Task: estimate the PET-MAD-S 1.6+D3(BJ) (machine-learned potential) result for a sheet of Al2B4N5P in R3 (1 layer).
Answer: energy of formation -0.84 eV/atom

Q: What does r²SCAN give for CaCu2Ge in P63/mmc?
A: The density of states within about 0.4 eV of the Fermi level is 0.324 states/eV per atom.

Q: What does rMS-RPBEl give for phosphorus on the sulfur site (next to 4 Sn and 2 Sr) in SrSnS2 in Pmc21 (1-in-16 replacement) (remark: doubtful: it includes the strain energy of another functional's geometry)?
A: The substitution energy is 1.52 eV.

Q: What does HSE12 give for Bi2SSe2(010) surface in Pnma (film thickness 6.1 Å)?
A: The theoretical band gap is 2.30 eV.

Task: estimate the r²SCAN result for the (010) surface of MgHgS2 in Cm (7.6 Å film).
Answer: surface energy 0.39 J/m2

Task: estimate the HSE06+D3 result for SbGaSe2Te in Pm.
Answer: mean spacing of the layers 10.19 Å

Q: What does r²SCAN give for a neutral bromine vacancy defect in KIBr2 in R-3m (simulation box of 28 atoms)?
A: The theoretical widest gap near the Fermi level is 1.149 eV and the theoretical gap between filled and empty levels is 0.929 eV.

Task: estimate the r²SCAN+rVV10+SOC result for Zr2Ti2N3 in C2/m (remark: doubtful: it includes the strain energy of another functional's geometry).
Answer: energy of formation -1.84 eV/atom

Q: What does v2-sregTM give for cadmium on the calcium site in SrCa2Zn2 in P4/mbm (25% Cd-doped)?
A: The density of states within about 0.4 eV of the Fermi level is 0.728 states/eV per atom.

Q: What does HSE give for the (0001) surface of CoAl3 in P63/mmc (11.2 Å film)?
A: The theoretical band gap is 0.00 eV.

Q: What does GGA-PBEsol give for Ti2RhS4(110) surface in C2/m (film thickness 9.7 Å)?
A: The surface energy is 0.90 J/m2.

Task: estimate the HSE result for scandium on the nickel site (14-fold site) in Ti3Ni4 in R-3 (1-in-16 replacement).
Answer: density of states within about 0.4 eV of the Fermi level 0.572 states/eV per atom

Q: What does r²SCAN give for iron on the indium site in L12 Pt3In in Pm-3m (1-in-8 replacement) (remark: doubtful)?
A: The net spin moment of the cell is 5.418 μB.

Q: What does MS1 give for lead on the aluminum site in Hf2Ni4ZnAl in P-3m1 (1-in-4 replacement)?
A: The density of states within about 0.4 eV of the Fermi level is 0.577 states/eV per atom.

Q: What does PET-OMat-S (machine-learned potential) give for Rh3Co2Al5 in P2/m?
A: The bulk modulus is 182 GPa.

Task: estimate the HSE12 result for a (11-20) thin film of MgCu2Se2 (thickness: approx. 8 Å, indexing: ordered cell, substitution: S for outermost Se).
Answer: theoretical band gap 2.31 eV

Task: estimate the HSE06+D3(BJ) result for neutral interstitial arsenic in AsS in P212121 (simulation box of 32 atoms) (remark: doubtful).
Answer: theoretical widest gap near the Fermi level 1.041 eV
In the lab, undoped AsS (P21/c) shows a band gap of 2.4 eV (single crystal, photoconductivity threshold).

Q: What does SevenNet-0 (machine-learned potential) give for a neutral zirconium vacancy defect in CdZrF6 in Fm-3m (32-atom simulation cell, with respect to the elemental phases)?
A: The defect formation energy is 22.48 eV.

Task: estimate the DFT-LDA result for Na2TaNbO6 in R3.
Answer: energy of mixing from NaTaO3 and NaNbO3 in the R3c structure 1.463 meV/atom

Q: What does vdW-DF-cx give for strontium on the lanthanum site (14-fold site) in LaRhSn2 in C2/m (1-in-8 replacement) (remark: doubtful: it includes the strain energy of another functional's geometry)?
A: The substitution energy is 0.38 eV.

Task: estimate the GGA-PBEsol result for tellurium on the sulfur site (6-fold site) in Ca3Sc3ZnS8 in R-3m (1-in-16 replacement).
Answer: substitution energy 2.33 eV

Task: estimate the GGA-PBEsol result for CsKPt2O4(010) surface in Amm2 (film thickness 7.6 Å).
Answer: work function 3.66 eV

Task: estimate the r²SCAN result for neutral helium at an interstitial site in Ba2ZrS2Te2 in I4/mmm (simulation box of 35 atoms).
Answer: theoretical widest gap near the Fermi level 0.286 eV and theoretical gap between filled and empty levels 0.286 eV

Q: What does r²SCAN give for Nb2Se3 in P3m1?
A: The density of states within about 0.2 eV of the Fermi level is 0.452 states/eV per atom.

Task: estimate the r²SCAN+rVV10 result for a neutral chromium vacancy defect (site 1 of 3) in V4Cr3Ga in P4/mmm (32-atom simulation cell, with respect to the elemental phases).
Answer: defect formation energy 2.75 eV

Task: estimate the HSE result for the (11-20) surface of NaLiBe2As2 in P-3m1 (9.5 Å film).
Answer: mean distance to the nearest neighbour 2.402 Å, distance between the film's outermost nuclei 7.723 Å and shortest distance between two atoms 2.176 Å

Task: estimate the HSE result for a (001) thin film of LaPdIn2 (around 11 angstroms thick, outermost indium swapped out for cadmium) (remark: doubtful).
Answer: density of states within about 0.2 eV of the Fermi level 0.557 states/eV per atom

Q: What does OFR2 give for Si substituting for Sb in Mg2RhNiSb2 in C2/c (1 in 8) (remark: doubtful: it includes the strain energy of another functional's geometry)?
A: The substitution energy is 0.11 eV.

Q: What does SG4 give for Re substituting for Sn in alpha-Sn in Fd-3m (1 in 32) (remark: doubtful)?
A: The density of states within about 0.4 eV of the Fermi level is 0.265 states/eV per atom.

Q: What does r²SCAN give for nitrogen on the phosphorus site (site 1 of 2) in SrV2P4O14 in P-1 (1-in-8 replacement)?
A: The net spin moment of the cell is 8 μB and the largest spin moment on one atom is 1.906 μB.

Q: What does N12 give for Pt substituting for Pd in La2PdGe2 in C2/m (1 in 6)?
A: The density of states within about 0.4 eV of the Fermi level is 0.694 states/eV per atom.

Q: What does r²SCAN give for a neutral O vacancy (site 1 of 4) in Mg2V2O7 in C2/c (44-atom cell)?
A: The mean outward shift of the defect site's first shell of neighbours is -0.203 Å and the largest shift of a host atom is 0.363 Å.